Computed values

r2SCAN0 gives trigonal In$_2$Zn$_3$S$_6$ (space group P3m1, no. 156) an a-axis lattice constant of 3.876 angstrom and a c lattice constant of 18.124 angstrom. Experiment gives it a = 3.87, c = 18.9 Å (diffraction).

vdW-DF-cx predicts that rock-salt europium sulfide (remark: without LO-TO splitting) has a highest-frequency Γ mode without LO–TO splitting of 221 cm^-1. When it is measured, the zone-centre TO phonon is 186.5 cm⁻¹ (cubic, 2 K, IR measurement).

revTPSS gives tetragonal sodium thiophosphate an a-axis lattice constant of 6.954 angstrom and a c lattice constant of 7.109 angstrom. When it is measured, a = 6.952, c = 7.076 Å (tetragonal).

revTPSS gives monoclinic lanthanum vanadate (LaVO$_4$) (space group P2$_1$/c, no. 14) a volume of 13.9 Å³/atom. Experiment gives it a volume of 13.90 Å³/atom (293 K, diffraction).

vdW-DF-cx predicts that Be2C (space group Fm-3m) has a G$_{iso}$ of 231 GPa, a Young's modulus of a randomly oriented polycrystal of 499 GPa, a Poisson coefficient ν in the isotropic approximation of 0.0792, a C11 of 567 GPa, a C12 of 12.7 GPa and a C13 of 12.7 GPa. When it is measured, the Young's modulus is 314.4 GPa (CaF2 type) and the Poisson's ratio is 0.1.

optB86b-vdW predicts that alpha-tin monosulfide has an a-axis lattice constant of 11.254 angstrom, a cell length b of 4.012 angstrom and a c lattice constant of 4.322 angstrom. In experiments on it, a = 11.19, b = 3.98, c = 4.33 Å (295 K, synchrotron powder XRD, on the paper's own axes).

HSE06 hybrid DFT predicts that cotunnite-type SnCl2 (space group Pnma) has a calculated smallest valence-to-conduction band separation at the same k-point of 4.05 eV. Experiment gives it a band gap of 3.9 eV.

LAK predicts that α-tantalum hemicarbide (space group P$\bar{3}$m1, no. 164) has a volume of 14.1 Å³/atom. Experiment gives it a volume of 13.77 Å³/atom (293 K, diffraction).

rev-vdW-DF2 predicts that NaClO3 (space group P213) has an a-axis lattice constant of 6.570 angstrom. As measured, it has a = 6.58 Å (G0_1 (NaClO3 type), diffraction).

r2SCAN meta-GGA predicts that tetragonal strontium peroxide (SrO$_2$) (space group I4/mmm, no. 139) has a calculated smallest valence-to-conduction band separation at the same k-point of 3.50 eV.

HSEsol predicts that orthorhombic iron disilicide has a spin moment per Fe atom of 0.00 μ_B.

BEEF-vdW predicts that fayalite (iron orthosilicate) has an E$_{form}$ of -1.72 eV atom⁻¹. As measured, it has a formation enthalpy of -1480 kJ/mol (orthorhombic).

PBE0 predicts that orthorhombic lithium magnesium phosphate (LiMgPO$_4$) (space group Pnma, no. 62) has a calculated bandgap of 8.34 eV.

r2SCAN's gap plus its shift to 300 K, by r2SCAN's harmonic phonons, and in part a learned potential's expansion of a structure that it relaxed and DFT didn't predicts that Ruddlesden-Popper strontium orthotitanate (space group I4/mmm, no. 139) (using the r²SCAN-relaxed structure) has a calculated bandgap of 1.95 eV. Experiment gives it a band gap of 3.33 eV (Ruddlesden-Popper n=1 layered perovskite, tetragonal, powder, UV-Vis diffuse reflectance).

MS2 predicts that IrS2 (space group Pnma) has an E$_{form}$ of -0.35 eV atom⁻¹. In the lab, IrS2 (Pnma) shows a formation enthalpy of -33 kcal/mol (298 K).

revPBE gives L12 AlZr$_3$ an incompressibility of 96 GPa.